First-principles data

MACE-MPA-0 (machine-learned potential) predicts that SrAl2SnO6 [P4/mmm] has a Hill-averaged shear modulus G_H of 50.60 GPa, a modulus of elasticity (Hill average) of 137.8 GPa, a C11 of 218.3 GPa, a C12 of 156.9 GPa, a C13 of 112.4 GPa and a C33 of 290.1 GPa. MACE-MPA-0 (machine-learned potential) gives Mn4CdO8 [C2/m] a Hill-averaged shear modulus G_H of 28.97 GPa, a modulus of elasticity (Hill average) of 78.80 GPa, a Poisson's ratio (Hill) of 0.360, a speed of sound (longitudinal, polycrystalline) of 5.460 km/s, a v_t (polycrystal) of 2.554 km/s and an elastic Debye temperature θ_D of 361.9 K. SevenNet-l3i5 (machine-learned potential) gives Rb2TaNbO6 [Pmm2] a Hill-averaged shear modulus G_H of 30.82 GPa, a modulus of elasticity (Hill average) of 79.43 GPa, a Poisson's ratio (Hill) of 0.288, a speed of sound (longitudinal, polycrystalline) of 4.475 km/s, a v_t (polycrystal) of 2.440 km/s and an elastic Debye temperature θ_D of 313.0 K. PBEsol predicts that MgGa2GeN4 [I-4] has a Hill-averaged shear modulus G_H of 93.69 GPa, a modulus of elasticity (Hill average) of 238.2 GPa, a C11 of 241.5 GPa, a C12 of 139.3 GPa and a C13 of 137.2 GPa. LDA predicts that BiSbSe2Te [R3m] has a Hill-averaged shear modulus G_H of 28.65 GPa, a modulus of elasticity (Hill average) of 71.47 GPa, a C11 of 93.25 GPa, a C12 of 27.86 GPa and a C13 of 32.04 GPa. PET-OMAD-S+D3(BJ) (machine-learned potential) gives Ga3P2Sb [P3m1] a Hill-averaged shear modulus G_H of 35.79 GPa, a modulus of elasticity (Hill average) of 91.87 GPa, a C11 of 121.5 GPa, a C12 of 47.71 GPa, a C13 of 38.04 GPa and a C33 of 146.4 GPa. PET-OMat-S (machine-learned potential) gives Fe6PdNi [P4/mmm] (remark: doubtful: it relaxed to a cell whose proportions differ from the given one's by over 8%) a Hill-averaged shear modulus G_H of 41.57 GPa, a modulus of elasticity (Hill average) of 113.8 GPa, a C11 of 203.4 GPa, a C12 of 82.28 GPa, a C13 of 147.3 GPa and a C33 of 170.0 GPa. MACE-MPA-0 (machine-learned potential) predicts that La2LuNbO7 [Ama2] has a Hill-averaged shear modulus G_H of 67.77 GPa, a modulus of elasticity (Hill average) of 169.4 GPa, a Poisson's ratio (Hill) of 0.250, a speed of sound (longitudinal, polycrystalline) of 5.456 km/s, a v_t (polycrystal) of 3.150 km/s and an elastic Debye temperature θ_D of 426.6 K. PET-OMat-S (machine-learned potential) predicts that Ga7P3Sb4 [R3m] has a Hill-averaged shear modulus G_H of 31.74 GPa, a modulus of elasticity (Hill average) of 79.32 GPa, a C11 of 97.96 GPa, a C12 of 32.12 GPa, a C13 of 25.58 GPa and a C33 of 113.1 GPa. PBEsol gives NaZnAs [P4/nmm] a Hill-averaged shear modulus G_H of 23.58 GPa, a modulus of elasticity (Hill average) of 59.75 GPa, a C11 of 101.4 GPa, a C12 of 15.63 GPa and a C13 of 21.72 GPa. PBE+U+D3 gives NaCu3OS [R3m] a Hill-averaged shear modulus G_H of 4.63 GPa, a modulus of elasticity (Hill average) of 13.41 GPa, a C11 of 45.51 GPa, a C12 of 34.69 GPa and a C13 of 47.94 GPa. MACE-MPA-0 (machine-learned potential) gives Zr3Ti3WN7 [Cm] a Hill-averaged shear modulus G_H of 99.10 GPa, a modulus of elasticity (Hill average) of 261.5 GPa, a Poisson's ratio (Hill) of 0.319, a speed of sound (longitudinal, polycrystalline) of 7.000 km/s, a v_t (polycrystal) of 3.607 km/s and an elastic Debye temperature θ_D of 542.5 K. PBEsol predicts that InN (at 3 GPa) has a Hill-averaged shear modulus G_H of 45.04 GPa, a modulus of elasticity (Hill average) of 121.8 GPa, a C11 of 204.1 GPa, a C12 of 116.2 GPa, a C13 of 98.84 GPa and a C33 of 205.0 GPa. Experiment gives InN (P63mc) a C11 of 225 GPa (film, grazing-incidence inelastic x-ray scattering), a C13 of 108 GPa (film, grazing-incidence inelastic x-ray scattering) and a C33 of 265 GPa (film, grazing-incidence inelastic x-ray scattering). Experiment gives InN (P63mc) at ambient pressure a C12 of 104 GPa (298 K). CHGNet 0.3.0 (machine-learned potential) gives Sn3WO8 [P2] a Hill-averaged shear modulus G_H of 30.98 GPa, a modulus of elasticity (Hill average) of 73.92 GPa, a Poisson's ratio (Hill) of 0.193, a speed of sound (longitudinal, polycrystalline) of 3.410 km/s, a v_t (polycrystal) of 2.103 km/s and an elastic Debye temperature θ_D of 292.3 K. GFN1-xTB (tight binding) predicts that Ga4P2AsSb [Amm2] has a Hill-averaged shear modulus G_H of 30.97 GPa, a modulus of elasticity (Hill average) of 79.74 GPa, a Poisson's ratio (Hill) of 0.287, a hardness (Vickers, empirical estimate) of 4.676 GPa, a speed of sound (longitudinal, polycrystalline) of 4.759 km/s and a v_t (polycrystal) of 2.599 km/s. SevenNet-0 (machine-learned potential) gives GaAl2P2As [Cm] a Hill-averaged shear modulus G_H of 32.72 GPa and a modulus of elasticity (Hill average) of 85.98 GPa.